First-principles data

With DFT-r2SCAN, we obtain for intermetallic Sc6MnPd5 in Immm a nearest neighbours (Sc–Pd) of 2.75 Å and a nearest neighbours (Sc–Mn) of 2.90 Å. Calculations on indium zirconium selenide (In2ZrSe3) in P21/m with r2SCAN+rVV10 yield a shear modulus of 11.9 GPa, a Young's modulus of 30.5 GPa, a Poisson ratio of 0.29, a density of 5.69 g/cm³, a hydrostatic bulk modulus of 22.3 GPa and a universal anisotropy index of 4.0. Calculations on Pa2H2SeS in P-3m1 with DFT-r2SCAN yield a states at the Fermi level per eV per atom of its element (Pa 6d) of 0.34, a states at the Fermi level per eV per atom of its element (Pa 5f) of 1.47, a states at the Fermi level per eV per atom of its element (H 1s) of 0.005, a states at the Fermi level per eV per atom of its element (Se 4p) of 0.052 and a states at the Fermi level per eV per atom of its element (S 3p) of 0.026. Calculations on dimolybdenum carbide in R-3m with DFT-r2SCAN yield an elastic constant (C11) of 473 GPa, an elastic constant (C12) of 168 GPa, an elastic constant (C13) of 199 GPa, an elastic constant (C33) of 516 GPa, an elastic constant (C44) of 78.3 GPa and an elastic constant (C14) of -10.0 GPa. Calculations on intermetallic TaVNi in Amm2 with DFT-r2SCAN yield a states at the Fermi level of 0.86 per eV per atom. Calculations on SnCaGeO5 in C2/c with r2SCAN shifted to the HSE06 gap yield an onset of direct absorption at 1 per μm of 4.95 eV, a computed onset above band gap of 0.43 eV, an onset of direct absorption at 10 per μm of 5.71 eV, a direct absorption at 589 nm of 0.00 per μm and an efficiency of an ideal solar cell 0.5 μm thick by direct absorption of 0.0 %. With DFT-r2SCAN, we obtain for InNaP2O7 in P21/c a mean electron effective mass of 0.50 electron masses. With r2SCAN+rVV10, we obtain for ScAgBaTe2Se in Cmcm an electrons per atom (filled shells, Te 5s) of 1.8, a band centre from the valence band top (filled shells, Te 5s) of -10.86 eV, an electrons per atom (filled shells, Te 5p) of 5.0, a band centre from the valence band top (filled shells, Te 5p) of -2.34 eV, an electrons per atom (filled shells, Se 4p) of 5.0 and a band centre from the valence band top (filled shells, Se 4p) of -2.95 eV. With r2SCAN+rVV10, we obtain for barium strontium magnesium phosphide (BaSrMgP2) in Cmc21 an electrons per atom (filled shells, Ba 5p) of 6.0, a band centre from the valence band top (filled shells, Ba 5p) of -12.99 eV, an electrons per atom (filled shells, P 3p) of 5.0 and a band centre from the valence band top (filled shells, P 3p) of -1.27 eV. Calculations on CsPO2S in P-1 with r2SCAN+rVV10 yield a volume of 22.6 Å³ per atom. When CsPO2S (P21/c) is measured, the volume is 23.69 Å³/atom (diffraction). With DFT-r2SCAN, we obtain for intermetallic TaRh3Ga2 in P4/mmm a resistivity times mean free path along worst axis of 18.0 ×10⁻¹⁶ Ω m². With DFT-r2SCAN, we obtain for NaKSO4 in P-3m1 an electron density of states mass of 0.54 m_e, an effective density of conduction states at 300 K of 9.9e+18 per cm³, a distance to the next conduction band of 2.17 eV, a hole mass of 6.4 m_e, a hole density of states mass of 19 m_e and an effective density of valence states at 300 K of 2.2e+21 per cm³. Calculations on intermetallic HfTa2Mo in P4/mmm with DFT-r2SCAN yield a mean Bader charge (Hf) of 0.81 e, a mean Bader charge (Ta) of -0.09 e and a mean Bader charge (Mo) of -0.64 e. With DFT-r2SCAN, we obtain for intermetallic Mg8Ir2Sn in Immm a states at the Fermi level per eV per atom of its element (Ir 5d) of 0.37, a states at the Fermi level per eV per atom of its element (Sn 5s) of 0.031 and a states at the Fermi level per eV per atom of its element (Sn 5p) of 0.36. Calculations on copper mercury indium sulfide (CuHg2InS4) in Pmn21 with DFT-HSE06 yield a computed least direct gap of 0.72 eV, a computed band gap with spin-orbit coupling of 0.72 eV and a computed least direct gap with spin-orbit coupling of 0.72 eV. With DFT-r2SCAN, we obtain for intermetallic ZrPt9Al2 in P4/mmm a plasma frequency of 3.47 eV, a rms Fermi velocity of 3.56 ×10⁵ m/s, a resistivity times mean free path of 16.2 ×10⁻¹⁶ Ω m², a lowest plasma frequency of 3.25 eV, a highest plasma frequency of 3.58 eV and a resistivity times mean free path along best axis of 15.1 ×10⁻¹⁶ Ω m².